LiSrZnF₆ [P312, no. 149] / WC / density of states within about 0.2 eV of the Fermi level: 1.058 states/eV per atom
GeO₂ [Cc, no. 9] / GGA-PBEsol / volume: 16 Å³ per atom [lab value: GeO2 (P42/mnm): volume 9.22 Å³/atom (diffraction)]
BeCd2ZnTe4 [R3m], +2% biaxial strain in the (0001) plane / r²SCAN / volume: 31 Å³ per atom
Li₃AgI₄ [I4̄2m, no. 121] / SevenNet-0 (machine-learned potential) / bulk modulus: 14 GPa
In₃GaSe₃S [Cm, no. 8], under 2 GPa / r²SCAN0 / theoretical band gap: 2.2 eV
Ti₃Mo₂Si₃C₈ [P3m1, no. 156] / BEEF-vdW / energy of formation: 0.0 eV per atom
BaCuSnSb [Cmcm, no. 63] / HSE / density of states within about 0.2 eV of the Fermi level: 0.317 states/eV per atom
SnSi₃ [P4̄m2, no. 115], under 0.5 GPa / GFN1-xTB (tight binding) (remark: without LO-TO splitting) / top optical phonon: 461 cm⁻¹
TiMnRu2 [P4/mmm] / AM05 / density of states within about 0.2 eV of the Fermi level: 0.553 states/eV per atom / mean Fermi velocity: 4.152 10⁵ m/s / spin polarisation near the Fermi level: 55.20 % / largest spin moment on one atom: 2.967 μB
Ga₃Al₂As₃P₂ [Cm, no. 8], under +0.75% shear between [001] and [010] / GFN1-xTB (tight binding) / energy relative to the unstrained cell: 0.163 meV/atom / shear stress: 0.313 GPa
MgHg₂Be₃S₆ [Cm, no. 8] / GGA-PBEsol / bulk modulus: 74 GPa
K₂GeSeTe [P2₁/m, no. 11] / r²SCAN / volume: 36 Å³ per atom